hexagonal tungsten molybdenum telluride WMoTe4 (P-6m2) by vdW-DF-cx => ΔEf -0.1 eV/atom
trigonal In6P3As2Sb (P3m1) by rSCAN => ΔEf -0.3 eV/atom
tetragonal PbSiGe2 (P-4m2) by DFT-LDA => ΔEf 0.2 eV/atom
WTeO6 (P4cc) by PW91 (remark: doubtful: it includes the strain energy of another functional's geometry) => ΔEf -1.2 eV/atom
TiSnS4 (P-3m1) by GGA-PBE (remark: doubtful: it includes the strain energy of another functional's geometry) => ΔEf -0.8 eV/atom
rhombohedral aluminum vanadium arsenide Al3V2As3 (R32) by PET-OMat-S (machine-learned potential) => ΔEf 0.0 eV/atom
GeBi4Te7 (P-3m1) by r2SCAN+rVV10 => ΔEf -0.2 eV/atom; vs expt.: formation enthalpy = -231.7 kJ/mol (powder, 298 K, EMF of concentration cells)
Cu5NiF8 (R-3m) by PBE+U => ΔEf -1.5 eV/atom
trigonal Mo3CrS4Se4 (P3m1) by rVV10 => ΔEf -0.7 eV/atom
tungsten molybdenum sulfide WMoS4, 2D slab by GGA-PBE => ΔEf -0.9 eV/atom
monoclinic titanium tantalum silicide TiTaSi4 (P21/m), P21/m order with 67% unlike pairs by PET-OMat-S (machine-learned potential) => ΔEf -0.4 eV/atom
TaNbP2 (R-3m) by r²SCAN => ΔEf -0.6 eV/atom
tetragonal palladium nickel silicide PdNi2Si3 (P4mm) by DFT-LDA => ΔEf -0.5 eV/atom
trigonal Ta2Re2S7Se (P3m1) by GGA-PBE (remark: doubtful: it includes the strain energy of another functional's geometry) => ΔEf -0.7 eV/atom
monoclinic hafnium tantalum niobium nitride HfTa2Nb4N7 (C2/m) by SevenNet-0 (machine-learned potential) => ΔEf -1.1 eV/atom
hexagonal CrVN2Cl2 (P-6m2) by rev-vdW-DF2 (remark: not the ground state) => ΔEf -0.4 eV/atom
TiVO4 (Pmn21) by GGA-PBE => ΔEf -2.7 eV/atom
tetragonal chromium tin phosphide Cr3SnP (P-421m) by DFT-LDA (remark: doubtful: it includes the strain energy of another functional's geometry) => ΔEf 0.2 eV/atom
orthorhombic zirconium tungsten nitride ZrW2N3 (Immm) by r²SCAN => ΔEf -0.6 eV/atom
tetragonal strontium titanium niobium oxide Sr2TiNbO6 (P4/mmm) by GGA-PBE (remark: doubtful: it includes the strain energy of another functional's geometry) => ΔEf -3.0 eV/atom
NiMo (P2/m) by GGA-PBE => ΔEf 0.1 eV/atom
trigonal hafnium titanium nitride HfTi2N3 (P-3m1) by GGA-PBEsol => ΔEf -1.9 eV/atom
trigonal Ga3AlP2As2 (P3m1) by PET-OMat-S (machine-learned potential) => ΔEf -0.4 eV/atom
rhombohedral Li-In compound LiIn (R-3m) by GGA-PBEsol => ΔEf -0.2 eV/atom
monoclinic Re2SeTe3 (P21/m) by PET-OMAD-S (machine-learned potential) (remark: doubtful: it includes the strain energy of another functional's geometry) => ΔEf 0.0 eV/atom
orthorhombic Zr2SnSiO8 (Pmmm) by GGA-PBEsol => ΔEf -2.7 eV/atom
monoclinic tin cadmium oxide Sn3CdO4 (C2/m) by vdW-DF-C09 => ΔEf -1.3 eV/atom
C14 Laves phase BaMg2 by GGA-PBE => ΔEf -0.1 eV/atom; vs expt.: formation enthalpy = -6.4 kJ/mol (MgZn2 type (C14), 298 K)
tetragonal Ru-Co-Ni compound Ru4Co3Ni (P4/mmm) by GGA-PBE => ΔEf 0.3 eV/atom
monoclinic InAl2AsP2 (Cm) by GGA-PBEsol => ΔEf -0.4 eV/atom
trigonal Ta3Mo3C2N (P3) by r²SCAN => ΔEf -0.5 eV/atom
rhombohedral scandium gallium nitride ScGaN2 (R-3m) by PET-OMat-S+D3(BJ) (machine-learned potential) => ΔEf -1.1 eV/atom